Simulation summary

Eu₂NdCo₃Ga (Cmcm) was studied in PBE+U, where its cell volume per atom equals 21.7 Å3/atom.
Within PBEsol, a sheet of As2S3 (+1% uniaxial strain in its plane, at right angles to a shortest lattice vector) is found to have a lowest q = 0 optical phonon frequency ν_opt (minus sign if imaginary) of 34.98 cm^-1.
YMn₂O₄ (C2/c) was studied in PBE (remark: not the ground state), where its maximum atom-resolved spin moment equals 3.844 μ_B.
Hf2CrN3 (I4/mmm) was studied in PBE, where its density ρ equals 11.32 g cm⁻³, its average nearest-neighbour interatomic distance equals 2.133 Å, its cell parameter a equals 3.158 Å, its c equals 13.27 Å and its mean Cr-site bond distance (CN = 6) equals 2.218 Å.
Ti₃Ta₃Ru₄Cu₂ (P3̄m1) (+2.4% biaxial strain in the (0001) plane, other dimensions held) was studied in PBE, where its strain energy equals 24.06 meV per atom and its half-trace of the in-plane stress tensor (compression negative) equals 9.905 GPa.
cubic PbZrO3 (Pm-3m) was studied in PBE, where its calculated minimum direct band gap equals 2.457 eV.
Nd3Cr11B4 (Cmmm) was studied in PBE, where its formation energy per atom equals 0.14 eV per atom.
Within PBEsol, Na₂FeCdAs₂ (P4̄m2) (no spin) is found to have a cell volume per atom of 19.8 Å3/atom.
Within HSE06@PBE, PbB₂GeO₆ (R3̄) (-1.5% biaxial strain in the (0001) plane) is found to have a calculated minimum direct band gap of 5.830 eV.
Within PBEsol, LuMnHg₂ (P4/mmm) (+1% biaxial strain in the (100) plane) is found to have a c of 6.882 Å, a density ρ of 12.97 g cm⁻³, an average nearest-neighbour interatomic distance of 2.921 Å, a shortest Mn nearest-neighbour distance of 2.867 Å, a distance from manganese to the furthest atom in its first coordination sphere of 2.867 Å and a lattice strain Δd/d_0 of the (100) planes of -1.280 %.
TaRu₃ (R3̄m) was studied in PET-OMat-S (machine-learned potential), where its energy difference ΔE with respect to the Pm3̄m phase equals -1.41 meV per atom.
Within B3PW91, zinc-blende AlAs (F4̄3m) is found to have a calculated E_gap of 2.70 eV. In the lab, it shows a band gap of 2.23 eV (sphalerite, 298 K).
MnTi₂SnO₆ (R3) was studied in CHGNet 0.3.0 (machine-learned potential), where its lowest q = 0 optical phonon frequency ν_opt (minus sign if imaginary) equals 91.28 cm^-1.
TiHf₂NbSi₄ (Pmmm) (+3.6% shear strain between [010] and [001]) was studied in LAK, where its electronic density of states near the Fermi level (within about 0.2 eV) equals 0.478 states/eV per atom.
MoN (P6₃/mmc) (-1% biaxial strain in the (0001) plane) was studied in PBE, where its cell volume per atom equals 9.9 Å3/atom. As measured, unstrained MoN (P63mc) has a volume of 10.01 Å³/atom (diffraction).
HfSSe (P3m1) (-1% biaxial strain in the (0001) plane) was studied in PBE+D3(BJ), where its lowest q = 0 optical phonon frequency ν_opt (minus sign if imaginary) equals 107.9 cm^-1.
Within LDA, rock-salt CdTe (Fm3̄m) is found to have a density ρ of 7.641 g cm⁻³, an average nearest-neighbour interatomic distance of 2.965 Å, a cell parameter a of 5.931 Å and a mean Cd-site bond distance (CN = 6) of 2.966 Å. In experiments on CdTe (F-43m), the density is 5.85 g/cm³ (polycrystal, hot-pressed).
Within mBJ, YInGaN3 (I4mm) is found to have an electron effective mass m* of 0.13 m_0.
SiGeO₄ (Cmmm) (-2.25% biaxial strain in the (001) plane, other dimensions held) was studied in rigid-ion Morse (force field), where its strain energy equals 19.36 meV per atom and its half-trace of the in-plane stress tensor (compression negative) equals -16.62 GPa.
Within Tersoff (force field), SiGe (R3̄m) (+2% biaxial strain in the (0001) plane) is found to have a lowest q = 0 optical phonon frequency ν_opt (minus sign if imaginary) of 137.5 cm^-1.
Within LDA, Cu₂PbSnS₅ (P3m1) is found to have an electronic density of states near the Fermi level (within about 0.2 eV) of 0.630 states/eV per atom.
Within PBE, SnCSi₂O₈ (C2) (-2.25% biaxial strain in the (001) plane, other dimensions held) is found to have a calculated minimum direct band gap of 2.922 eV.
Within r²SCAN, NaSn3 (Pm-3m) (+2.4% uniaxial strain along [001]) is found to have an electronic density of states near the Fermi level (within about 0.2 eV) of 0.430 states/eV per atom and a longitudinal stress in uniaxial tension (+) or compression (−) of 0.556 GPa.
Within PBEsol, Ga₄AsSb₃ (R3m) (on the lattice of In4AsSb3) is found to have a calculated E_gap of 0.00 eV. When unstrained GaAs0.25Sb0.75 (alloy, F-43m) is measured, the band gap is 0.68 eV (polycrystal, 300 K, optical).
Ti₂N₂O (Cmc2₁) (on the lattice of Ge2N2O) was studied in PBEsol, where its calculated minimum direct band gap equals 2.077 eV.
Within PBE+D3(BJ), ReSTe (R3m) (at 3 GPa) is found to have a cell volume per atom of 18.8 Å3/atom. Experiment gives ReSTe (F-43m) at ambient pressure a volume of 21.11 Å³/atom (296 K, diffraction).
Within r²SCAN, Fe₂Ni (P3̄m1) is found to have a magnetic moment of 2.07 μB/atom.
Within PBEsol, CoNiAl₂ (P4/mmm) (at 16 GPa) is found to have a lowest q = 0 optical phonon frequency ν_opt (minus sign if imaginary) of 215.0 cm^-1.
A nanosheet of ReSeTe was studied in PBE, where its average nearest-neighbour interatomic distance equals 2.591 Å, its thickness excluding van der Waals radii equals 3.198 Å, its cell parameter a equals 3.583 Å and its mean Re-site bond distance (CN = 6) equals 2.616 Å.
Within rigid-ion Morse (force field), SnGe₃O₈ (Pmmm) is found to have a cell volume per atom of 10.0 Å3/atom.
Within LDA, YGaAlN3 (Imm2) is found to have an orientationally averaged effective hole mass (harmonic average) of 0.446 m_0.
Pb2SeTe (P3m1) was studied in PBE, where its density ρ equals 6.306 g cm⁻³, its average nearest-neighbour interatomic distance equals 3.019 Å, its cell parameter a equals 5.363 Å, its c equals 6.564 Å and its mean Pb-site bond distance (CN = 4) equals 3.090 Å.